{"formula": "ZrBrCl", "sg": "P4/nmm", "case": "on the lattice of TiBrCl", "xc": "WC", "density of states within about 0.2 eV of the Fermi level [states/eV per atom]": 1.492}
{"formula": "Ca2ZnN2", "sg": "I4/mmm, no. 139", "case": "+2.4% (001) biaxial strain, out-of-plane dimension fixed", "xc": "PET-MAD-S 1.6 (machine-learned potential)", "energy relative to the unstrained cell [meV/atom]": 9.856, "mean in-plane stress, positive in tension [GPa]": 3.866}
{"formula": "InOF", "sg": "Fddd, no. 70", "case": "+1.5% (010) biaxial strain, out-of-plane dimension fixed", "xc": "GLLB-SC", "computed band gap [eV]": 3.0}
{"formula": "rock-salt NbC", "case": "P = 10 GPa", "xc": "WC", "density of states within about 0.2 eV of the Fermi level [states/eV per atom]": 0.352, "mean Fermi velocity [10⁵ m/s]": 8.356, "enthalpy relative to the zinc blende structure [meV/atom]": -814.4}
{"formula": "cubic BaF2", "case": "uniaxial strain ε = +0.8% along [111]", "xc": "PBE", "energy relative to the unstrained cell [meV/atom]": 0.238, "uniaxial stress, positive in tension [GPa]": 0.488}
{"formula": "InGa2As2Sb", "sg": "Imm2", "xc": "PBEsol", "volume [Å³/atom]": 26}
{"formula": "ZrNbN2", "sg": "P-6m2, no. 187", "case": "uniaxial strain ε = +3% along [11-20]", "xc": "PBE", "density of states within about 0.2 eV of the Fermi level [states/eV per atom]": 0.428, "mean Fermi velocity [10⁵ m/s]": 4.149, "energy relative to the unstrained cell [meV/atom]": 13.02, "uniaxial stress, positive in tension [GPa]": 11.92}
{"formula": "CdZn4S5", "sg": "P3m1, no. 156", "case": "-1% equibiaxial strain in (0001)", "xc": "r²SCAN", "computed band gap [eV]": 1.9, "experiment": "CdZn4S5 (alloy, F-43m): band gap = 3.25 eV (film, 190 nm, optical absorption)"}
{"formula": "CaSrSn2O6", "sg": "P4/mmm, no. 123", "case": "P = 8 GPa", "xc": "PBEsol", "volume [Å³/atom]": 13}
{"formula": "Sc2Ge2S5", "case": "two-dimensional structure", "xc": "LDA", "electron affinity [eV]": 5.1}
{"formula": "Au2TaNbS6", "sg": "Pmc2_1, no. 26", "xc": "MACE-MPA-0 (machine-learned potential)", "remark": "doubtful: it relaxed to a cell whose proportions differ from the given one's by over 8%", "formation energy [eV/atom]": -0.6}
{"formula": "NiPd", "sg": "R-3m, no. 166", "case": "cell parameters taken from NiCu", "xc": "r²SCAN", "magnetic moment [μB/atom]": 0.5}
{"formula": "InGaSTe", "sg": "Pmn2_1, no. 31", "case": "uniaxial strain ε = -3% along [100]", "xc": "PET-OMAD-S (machine-learned potential)", "energy relative to the unstrained cell [meV/atom]": 3.728, "uniaxial stress, positive in tension [GPa]": -1.637}
{"formula": "Fe2CoPt", "sg": "Cmcm, no. 63", "xc": "EAM (force field)", "volume [Å³/atom]": 12}
{"formula": "Li2V3TeO8", "sg": "P63mc", "xc": "PBE+U", "largest spin moment on one atom [μB]": 1.620}
{"formula": "Mg2ZnO3", "sg": "P-6m2, no. 187", "case": "+1% (0001) biaxial strain, out-of-plane dimension fixed", "xc": "PET-OMAD-S (machine-learned potential)", "energy relative to the unstrained cell [meV/atom]": 2.075, "mean in-plane stress, positive in tension [GPa]": 2.920}
{"formula": "Mg2Zn2S3Se", "sg": "P3m1", "case": "+1.6% biaxial strain in the (0001) plane, other dimensions held", "xc": "PBEsol", "lowest optical phonon at the zone centre (negative if imaginary) [cm⁻¹]": 54.72, "mean electronic relative permittivity": 5.293, "long-wavelength refractive index (mean over directions)": 2.300}
{"formula": "ScBN2", "sg": "C2/m, no. 12", "case": "+2.4% (001) biaxial strain, out-of-plane dimension fixed", "xc": "PBE", "density of states within about 0.2 eV of the Fermi level [states/eV per atom]": 0.099, "mean in-plane stress, positive in tension [GPa]": 13.07}
{"formula": "Zn4S3Te", "sg": "Cm, no. 8", "case": "P = 4 GPa", "xc": "PBE", "lattice constant a [Å]": 14.49, "lattice constant b [Å]": 3.908, "lattice constant c [Å]": 6.734, "density [g/cm³]": 4.773, "mean distance to the nearest neighbour [Å]": 2.358, "shortest distance from S to its first shell of neighbours [Å]": 2.310}
{"formula": "Ga4Se3S", "sg": "R3m, no. 160", "case": "+1.6% (0001) biaxial strain, out-of-plane dimension fixed", "xc": "BLYP+D3(BJ)", "energy relative to the unstrained cell [meV/atom]": 4.763, "mean in-plane stress, positive in tension [GPa]": 1.811}
{"formula": "InAlPAs", "sg": "R3m, no. 160", "xc": "GW (G0W0@PBE)", "computed band gap [eV]": 1.5}
{"formula": "TiTaMo", "sg": "Imma, no. 74", "case": "+3.6% shear deformation between [100] and [001]", "xc": "PBEsol", "density of states within about 0.2 eV of the Fermi level [states/eV per atom]": 0.841, "energy relative to the unstrained cell [meV/atom]": 3.254, "shear stress [GPa]": 1.771}
{"formula": "HfO2", "sg": "Pbcn, no. 60", "xc": "PET-OMAD-S (machine-learned potential)", "volume [Å³/atom]": 12, "experiment": "HfO2 (P21/c): volume = 11.53 Å³/atom (diffraction)"}
{"formula": "ZrTiSi4", "sg": "F222", "case": "+2.4% biaxial strain in the (001) plane", "xc": "PBE", "volume [Å³/atom]": 16}
{"formula": "GeSiO4", "sg": "P2_1, no. 4", "case": "uniaxial strain ε = -3% along [100]", "xc": "PBEsol", "lattice constant a [Å]": 4.849, "lattice constant b [Å]": 5.041, "lattice constant c [Å]": 7.045, "density [g/cm³]": 3.176, "mean distance to the nearest neighbour [Å]": 1.666, "shortest distance from O to its first shell of neighbours [Å]": 1.618}
{"formula": "In", "sg": "Pm-3m, no. 221", "case": "P = 1 GPa", "xc": "PBE+D3(BJ)", "computed band gap [eV]": 0.0, "experiment": "In (I4/mmm) at ambient pressure: band gap = 0 eV (a metal, no gap)"}
{"formula": "Nb3Al5", "sg": "Pmmm, no. 47", "xc": "PBE", "density of states within about 0.2 eV of the Fermi level [states/eV per atom]": 0.518}
{"formula": "LiH2OCl", "sg": "Cmcm, no. 63", "case": "+1.5% (100) biaxial strain, out-of-plane dimension fixed", "xc": "PBE", "lowest optical phonon at the zone centre (negative if imaginary) [cm⁻¹]": 83.20}
{"formula": "GaAlO3", "sg": "Cm", "xc": "PBE+D3", "remark": "doubtful: it includes the strain energy of another functional's geometry", "formation energy [eV/atom]": -2.5}
{"formula": "MgO", "sg": "F-43m, no. 216", "case": "cell parameters taken from ZnO", "xc": "PBEsol+U", "shear modulus (Hill average) [GPa]": 45.54, "Young's modulus (Hill average) [GPa]": 121.3, "elastic constant C11 [GPa]": 146.1, "elastic constant C12 [GPa]": 107.3, "elastic constant C44 [GPa]": 79.64, "experiment": "unstrained MgO (cubic, Fm-3m): Young's modulus = 300 GPa (polycrystal, 293 K); unstrained MgO (rock salt, Fm-3m): shear modulus = 130.3 GPa (single crystal, 300 K, Brillouin light scattering with XRD)"}
{"formula": "PbZnSe2", "sg": "R-3m, no. 166", "case": "-3.6% equibiaxial strain in (0001)", "xc": "revPBE+D3(BJ)", "volume [Å³/atom]": 22}
{"formula": "NaSbP2", "sg": "Fd-3m, no. 227", "xc": "PBE", "volume [Å³/atom]": 47}